compound  functional  cell volume per atom [Å³/atom]  experiment
marcasite-type As2Os  PET-MAD-S 1.6 (machine-learned potential)  17.2  volume = 16.66 Å³/atom (298 K, diffraction)